DFT results

ilmenite-type NaMnCl₃ was studied in LDA, where its highest spin moment of any atom equals 4.603 μB. Within r2SCAN, MoCo₅ (space group No. 65) (keeping the MoPd₅ lattice) (remark: doubtful; without LO-TO splitting) is found to have a maximum zone-center phonon frequency (no LO-TO splitting) of 162 1/cm. 2H-WSe₂ (space group No. 194) was studied in PET-OMAD-S+D3(BJ) (machine-learned potential) (remark: without LO-TO splitting), where its maximum zone-center phonon frequency (no LO-TO splitting) equals 313 1/cm. When WSe2 (P63/mmc) is measured, the highest zone-centre phonon is 310 cm⁻¹ (resonant Raman scattering). KBeSb (space group No. 187) was studied in PBEsol, where its volume per atom equals 26.8 Å^3/atom. Within PET-MAD-S 1.6 (machine-learned potential), MoZrTa₂Si₂ (space group No. 42) is found to have a minimum optical phonon frequency ω_min at the Γ point (imaginary modes negative) of 118.9 1/cm. Within SCAN+rVV10, Ti6PdSn (space group Pm-3) is found to have a near-Fermi-level density of states (DOS, window half-width ≈ 0.2 eV) of 1.019 states/eV per atom. Within PBEsol, Cs₂NaInCl₄ (space group No. 10) is found to have an E_f of -1.63 eV/atom. Within LDA (VWN), In2Bi2Se5 (space group P-3m1) is found to have a computed band gap Eg of 0.00 eV. Within r2SCAN, chalcopyrite MgSiAs2 (space group I-42d) (+0.8% biaxial strain in the (100) plane) is found to have a volume per atom of 23.6 Å^3/atom. NbPtIn (space group No. 216) was studied in LDA, where its computed smallest direct gap equals 0.498 eV. Within PBEsol, Ni₃PdO₄ (space group No. 69) is found to have a computed band gap Eg of 0.00 eV. CrSnO₂ (space group No. 194) was studied in HSE06, where its E_f equals -1.67 eV/atom. Ti2Mo2Ru (space group I4/mmm) was studied in r2SCAN, where its near-Fermi-level density of states (DOS, window half-width ≈ 0.2 eV) equals 0.469 states/eV per atom. CaNbO3 (space group R3c) was studied in MACE-MPA-0 (machine-learned potential) (remark: without LO-TO splitting), where its maximum zone-center phonon frequency (no LO-TO splitting) equals 606 1/cm. Within PBEsol, WFe₂Ni (space group No. 139) (remark: without LO-TO splitting) is found to have a maximum zone-center phonon frequency (no LO-TO splitting) of 257 1/cm. Within MGGAC, ScWN3 (space group P21/m) (remark: doubtful) is found to have a hole effective mass mh* harmonically averaged over directions of 2.056 mₑ.